Calculated properties

hafnon (HfSiO4) | r2SCAN meta-GGA | volume 10.8 Å³/atom [experiment: volume = 10.73 Å³/atom (diffraction)]
SrAu2In2 in Pnma | DFT (PBEsol) | volume 24.2 Å³/atom [experiment: volume = 24.10 Å³/atom (273 K, diffraction)]